Calculated properties

| Formula | Symmetry | Method | Longitudinal elastic wave velocity [km/s] | Transverse speed of sound [km/s] | Debye temperature T$_{D}$ [K] | experiment |
|---|---|---|---|---|---|---|
| rock-salt EuS | Fm-3m | vdW-DF3-opt2 | 4.29 | 2.60 | 289 | Debye temperature = 205 K (NaCl type, diffraction, from X-ray Debye-Waller factors) |
| face-centered cubic palladium | - | BLYP | 4.00 | 1.68 | 219 | longitudinal speed of sound = 4.599 km/s (298 K, quasi-isotropic), transverse speed of sound = 1900 m/s (fcc), Debye temperature = 275 K |
| L12 YbIn$_{3}$ | - | vdW-DF-cx | 3.34 | 1.91 | 219 | - |
| RbOs$_{2}$O$_{6}$ beta-pyrochlore | - | optB86b-vdW | 5.90 | 3.43 | 464 | Debye temperature = 230 K (beta-pyrochlore, powder, 1 K, calorimetric, specific heat) |
| KLuW2O8 | C2/c | BLYP | 3.76 | 1.69 | 214 | Debye temperature = 303 K (calorimetric, T^3 term of the low-temperature heat capacity) |
| α-niobium dioxide | - | GGA-PBEsol | 7.53 | 3.74 | 548 | longitudinal speed of sound = 7.832 km/s (tetragonal, 296 K, Hill average from single-crystal constants, ultrasonic pulse), transverse speed of sound = 4.041 km/s (tetragonal, 296 K, Hill average from single-crystal constants, ultrasonic pulse), Debye temperature = 596 K (low-temperature phase (distorted rutile), from elastic constants) |
| MgNi3C | Pm-3m | vdW-DF2 | 5.70 | 2.47 | 351 | Debye temperature = 284 K (calorimetric, T³ term of the low-temperature heat capacity) |
| chalcopyrite copper gallium diselenide | - | r²SCAN+D4 | 4.54 | 2.40 | 284 | Debye temperature = 275 K (chalcopyrite) |
| monoclinic copper germanium sulfide | - | GGA-PBEsol | 5.42 | 2.82 | 355 | longitudinal speed of sound = 5.66 km/s (298 K, ultrasonic), Debye temperature = 254 K (300 K) |
| 211 MAX phase chromium aluminum carbide | - | PBE+D3 | 8.34 | 5.11 | 759 | longitudinal speed of sound = 7.215 km/s (polycrystal, ultrasonic speeds of sound), transverse speed of sound = 4.45 km/s (polycrystal, ultrasonic speeds of sound), Debye temperature = 644 K (polycrystal, from elastic constants, ultrasonic speeds of sound) |
| A15 V$_{3}$Ir | #223 | rVV10 | 6.18 | 3.40 | 467 | Debye temperature = 460 K (calorimetric, specific heat) |
| indium | #139 | GGA-PBE | 2.45 | 0.784 | 87.1 | longitudinal speed of sound = 2460 m/s, or 2.46 km/s (tetragonal, 293 K), transverse speed of sound = 710 m/s, or 0.71 km/s (A6 (tetragonal)), Debye temperature = 109 K (0 K, calorimetric) |
| hexagonal tantalum diboride | - | r²SCAN+D3 | 7.01 | 4.15 | 655 | Debye temperature = 452 K (calorimetric, low-temperature heat capacity) |
| Ni3Sn-type Mg$_{3}$Cd | - | r²SCAN+D3 | 4.82 | 2.76 | 331 | Debye temperature = 290 K (measured at about half the Debye temperature) |
| B2 TiFe | - | r²SCAN+rVV10 | 7.36 | 4.18 | 590 | Debye temperature = 529 K (CsCl type, Mossbauer lattice temperature from 78-295 K slope, bare Fe atom mass assumed, 57Fe Mossbauer recoil-free fraction) |
| A15 Nb$_{3}$Ir | - | MS2 | 5.77 | 3.09 | 397 | Debye temperature = 409 K (polycrystal, calorimetric, low-temperature specific heat) |